First-principles data

At the r2SCAN+rVV10 level, Li3Rh4AgCd4Sn4 in P-43m shows a formation energy of -0.34 eV/atom.
At the r2SCAN+rVV10 level, the (010) surface of Zn2BeS3 in Cmc21 shows a surface energy per unit area of 0.68 J/m2.
According to DFT (r2SCAN), Ir2Ga in P4/mmm has a calculated energy gap of 0.00 eV.
According to r2SCAN+rVV10, Sn2W8Se11S12 in P-3 has a formation energy of -0.66 eV/atom.
According to derived from a search for surface states (r2SCAN), RaAgAuGeS4 in P21212 has a semilocal E_g(surface)/E_g(bulk) of 100 %.
At the DFT (r2SCAN) level, Pt2As3 in R-3c shows a bulk elastic modulus of 133 GPa.
At the r2SCAN+rVV10 level, the alpha-yttrium dicarbide (110) surface shows a surface energy per unit area of 0.96 J/m2.
At the DFT (r2SCAN) level, HfTi5N5 in C2/m shows a cell volume per atom of 10.8 Å^3/atom.
According to DFT (r2SCAN), Lu2TiO5 in Cmcm has a crystallographic density D_x of 7.10 g/cc, a formation energy with respect to competing phases of 74 meV per atom and a cohesive energy of 7.03 eV/atom.
At the r2SCAN+U, at the ground state's structure level, BaSrSiO4 in P21/c shows an estimated E_C − E_5d(Ce³⁺) of 1.66 eV.
According to r2SCAN+U, YCu31O48 in R3 has a maximum local magnetic moment of 0.90 μB and a saturation magnetic polarisation J_s of 0.03 T.
At the r2SCAN+rVV10 level, tellurium(IV) oxide (TeO2) in I41/a shows a cell volume per atom of 14.7 Å^3/atom. Measurements on TeO2 (P41212) find a volume of 14.70 Å³/atom (diffraction).